First-principles data

crystal	symmetry	case	functional	remark	result	measured
ZrTaSn2Se8	P2/m	-	r2SCAN+D3(BJ)	-	energy of formation -0.80 eV/atom	-
MgLa2SiO6	R-3	-	r2SCAN meta-GGA	-	mean electron mass 0.86 m_e	-
IrRh6In	P4/mmm	-1.5% uniaxial strain along [001]	WC	-	density of states within about 0.2 eV of the Fermi level 0.910 states/eV per atom	-
V2W4C3N3	P3m1	-	GGA-PBEsol	-	density of states within about 0.4 eV of the Fermi level 0.306 states/eV per atom; shear modulus (Hill average) 249.9 GPa; Young's modulus (Hill average) 613.4 GPa; elastic constant C11 689.8 GPa; elastic constant C12 203.1 GPa; elastic constant C13 186.8 GPa	-
WC-type VC	-	-	PBEsol+SOC	-	density of states within about 0.2 eV of the Fermi level 0.783 states/eV per atom; largest spin moment on one atom 0.567 μB; largest orbital moment on one atom, in size 0.014 μB	-
Cs2HgSe2	C2/m	-1.2% biaxial strain in the (001) plane	SevenNet-l3i5 (machine-learned potential)	-	volume 45.1 Å³/atom	unstrained Cs2HgSe2 (Pbam): volume = 39.83 Å³/atom (100 K, diffraction)
Pb4CGe3	P3m1	-	optB88-vdW	-	volume 28.3 Å³/atom	-
Hg2Zn5S7	I-4m2	-	r2SCAN meta-GGA	-	energy of formation -0.76 eV/atom	-
Mo3Se4	R-3	-	r2SCAN meta-GGA	-	computed band gap 0.00 eV	band gap = 0 eV (Chevrel phase, a metal, no gap)
SiSe2	I-42d	-	HSE06+D3(BJ)	-	volume 24.1 Å³/atom	SiSe2 (Ibam): volume = 28.28 Å³/atom (diffraction)
MgO	Pm-3m	at 4 GPa	MACE-MPA-0 (machine-learned potential)	-	volume 8.9 Å³/atom	MgO (Fm-3m) at ambient pressure: volume = 9.34 Å³/atom (diffraction)
AuAg4	Immm	-	optB86b-vdW	-	density of states within about 0.2 eV of the Fermi level 0.256 states/eV per atom	-
TaCoSi	Cmcm	-	LDA (VWN)	doubtful: it includes the strain energy of another functional's geometry	energy relative to the Pnma structure 84.81 meV/atom	-
CdZnPbO4	P2/m	-	MACE-MPA-0 (machine-learned potential)	without LO-TO splitting	top optical phonon 576 cm-1	-
Be2Zn3S3Te2	R3m	-	MACE-MPA-0 (machine-learned potential)	-	lowest optical phonon at the zone centre (negative if imaginary) 32.34 cm⁻¹	-
V2CAs2	R-3m	+1.5% biaxial strain in the (0001) plane	r2SCAN+D3(BJ)	-	strain normal to the (0001) plane -1.238 %	-